We ran DSH on P_N (site 5 of 8) in YSc₃Al₄N₈ in Cm (doped with 12.5% phosphorus) and found that its calculated maximum gap around the Fermi energy is 2.555 eV and its calculated E_gap (HOMO-LUMO) is 2.555 eV.
When As substituting for P in Cs2PtP2 in C2/c (1 in 12) is calculated with HSE06, the calculated maximum gap around the Fermi energy is 1.459 eV and the calculated E_gap (HOMO-LUMO) is 1.459 eV.
When NaTl₃Br₄ in Cmmm is calculated with DSH, the calculated maximum gap around the Fermi energy is 3.477 eV and the calculated E_gap (HOMO-LUMO) is 3.477 eV.
When V_Zn× (site 1 of 5) in Cd₂Zn₅S₇ in R3m (42-atom host supercell) is calculated with HSE06, the calculated maximum gap around the Fermi energy is 2.314 eV and the calculated E_gap (HOMO-LUMO) is 0.000 eV.
We ran WC on Ga₃B₂P₅ in R3m and found that its calculated maximum gap around the Fermi energy is 0.558 eV and its calculated E_gap (HOMO-LUMO) is 0.558 eV.
When HgZn₅Te₆ in R3 is calculated with DSH, the calculated maximum gap around the Fermi energy is 2.102 eV and the calculated E_gap (HOMO-LUMO) is 2.102 eV.
When Ga₇As₆Sb in Imm2 is calculated with r2SCAN+D4, the calculated maximum gap around the Fermi energy is 0.506 eV and the calculated E_gap (HOMO-LUMO) is 0.506 eV.
We ran HSE06 on Sb_Bi in Bi₂O₂Se in I4/mmm (1 out of 18) and found that its calculated maximum gap around the Fermi energy is 1.325 eV and its calculated E_gap (HOMO-LUMO) is 1.325 eV.
When V_Se× (next to 6 Pb) in Pb₂CdSe₃ in P-3m1 (24-atom host supercell) is calculated with HSE06, the calculated maximum gap around the Fermi energy is 0.539 eV and the calculated E_gap (HOMO-LUMO) is 0.539 eV.
When Ga_Si (site 4 of 5) in GeSi₇ in Pmma (1 out of 28) is calculated with r2SCAN, the calculated maximum gap around the Fermi energy is 0.517 eV and the calculated E_gap (HOMO-LUMO) is 0.000 eV.
When H substituting for O (3-fold site) in PdTeO3 in P21/m (1 in 18) is calculated with HISS, the calculated maximum gap around the Fermi energy is 1.816 eV, the calculated E_gap (HOMO-LUMO) is 1.816 eV, the total spin moment ms of the cell is 1 μ_B and the highest spin magnetic moment among all atomic sites is 0.408 μ_B.
When Zn_Al (site 1 of 2) in In₂Ga₂Al₃Sb₇ in Imm2 (1 out of 6) is calculated with r2SCAN, the calculated maximum gap around the Fermi energy is 0.694 eV and the calculated E_gap (HOMO-LUMO) is 0.000 eV.
When N_S (site 3 of 4) in a sheet of Sn₃GeS₄Se₄ (1 out of 12) is calculated with HSE06, the calculated maximum gap around the Fermi energy is 1.102 eV and the calculated E_gap (HOMO-LUMO) is 0.000 eV.
We ran r2SCAN on Ni_Au in Cs₅AuAs₂ in R-3m (1 out of 4) (remark: doubtful: the run may have ended in a false, metastable or unconverged electronic or spin state) and found that its calculated maximum gap around the Fermi energy is 0.573 eV and its calculated E_gap (HOMO-LUMO) is 0.000 eV.
When Si_C in MnHgC₄N₄Se₄ in I-4 (1 out of 8) is calculated with HSE06 (remark: doubtful), the calculated maximum gap around the Fermi energy is 1.782 eV.
When Hg_Zn (site 1 of 2) in Sr₂Zn₂As₃ in C2/m (1 out of 12) is calculated with r2SCAN, the calculated maximum gap around the Fermi energy is 0.334 eV and the calculated E_gap (HOMO-LUMO) is 0.334 eV.
We ran LC-ωPBE on Cs₄AuBr₃ in Cmmm and found that its calculated maximum gap around the Fermi energy is 8.177 eV and its calculated E_gap (HOMO-LUMO) is 8.177 eV.
We ran PBEsol on Naᵢ× in spinel CdIn₂O₄ (28-atom host supercell) and found that its calculated maximum gap around the Fermi energy is 0.808 eV and its calculated E_gap (HOMO-LUMO) is 0.000 eV.
We ran LDA on Se_Te in K₂HgTe₂ in Ibam (1 out of 12) and found that its calculated maximum gap around the Fermi energy is 1.121 eV and its calculated E_gap (HOMO-LUMO) is 1.121 eV.
When P_Te (4-fold site) in Sc₄N₂Te₃ in Pnma (1 out of 12) is calculated with HSE06, the calculated maximum gap around the Fermi energy is 1.583 eV and the calculated E_gap (HOMO-LUMO) is 0.000 eV.
We ran HSE06 on V_In× (site 5 of 6) in ScIn₆GaN₈ in Pm (32-atom host supercell) and found that its calculated maximum gap around the Fermi energy is 1.053 eV, its calculated E_gap (HOMO-LUMO) is 1.053 eV, its total spin moment ms of the cell is 3 μ_B and its highest spin magnetic moment among all atomic sites is 0.751 μ_B.
When W_V in scheelite-type ScVO₄ in I4₁/a (1 out of 8) is calculated with PBEsol+U, the calculated maximum gap around the Fermi energy is 1.459 eV and the calculated E_gap (HOMO-LUMO) is 0.840 eV. Experimentally, undoped ScVO4 (I41/amd) has an optical gap of 3.49 eV (77 K, lowest band of the luminescence excitation spectrum).
We ran HSE06 on S substituting for Te in Ga2SnTe in I-42d (1 in 10) and found that its calculated maximum gap around the Fermi energy is 0.644 eV and its calculated E_gap (HOMO-LUMO) is 0.644 eV.
When W₂S₂SeTe in P3m1 is calculated with MN12-SX, the calculated maximum gap around the Fermi energy is 0.205 eV and the calculated E_gap (HOMO-LUMO) is 0.205 eV.
When Pb2CdS3 in P-3m1 is calculated with PBEsol, the calculated maximum gap around the Fermi energy is 0.623 eV and the calculated E_gap (HOMO-LUMO) is 0.623 eV.
When TiGeN2O in Cc is calculated with DD-RSH-CAM, the calculated maximum gap around the Fermi energy is 5.077 eV and the calculated E_gap (HOMO-LUMO) is 5.077 eV.
When V_Mg× in CsMgAgSe₂ in C2/m (30-atom host supercell) is calculated with TASK, the calculated maximum gap around the Fermi energy is 2.008 eV and the calculated E_gap (HOMO-LUMO) is 2.008 eV.
When Se_Cl in Cs₂PuCl₆ in P-3m1 (1 out of 18) is calculated with MS1 (remark: doubtful: the cells may be in different spin or electronic states, so their differences needn't come from the stated change), the calculated maximum gap around the Fermi energy is 0.344 eV and the calculated E_gap (HOMO-LUMO) is 0.189 eV.
We ran HISS+SOC on S_Se (site 2 of 3) in a sheet of Hf₂PtSe₃Te₃ (1 out of 9) and found that its calculated maximum gap around the Fermi energy is 0.922 eV and its calculated E_gap (HOMO-LUMO) is 0.922 eV.
When Au_Sn in PbSnS₂ in P-1 (1 out of 8) is calculated with HSE06 (remark: doubtful: the cells may differ in a second way, such as a distortion that only some of them made, so their differences needn't come from the stated change), the calculated maximum gap around the Fermi energy is 0.813 eV. Experiment gives undoped PbSnS2 (Pnma) an optical gap of 1.05 eV.
When V_Mn× in AgMnO₂ in C2/m (36-atom host supercell) is calculated with SCAN+rVV10 (remark: not the ground state), the calculated maximum gap around the Fermi energy is 0.295 eV and the calculated E_gap (HOMO-LUMO) is 0.000 eV. When undoped AgMnO2 (C2/m) is measured, the band gap is 1.43 eV (powder, indirect optical transition).
We ran TASK on V_Ge× in AgBGeO₄ in I-4 (28-atom host supercell) and found that its calculated maximum gap around the Fermi energy is 2.936 eV and its calculated E_gap (HOMO-LUMO) is 0.329 eV.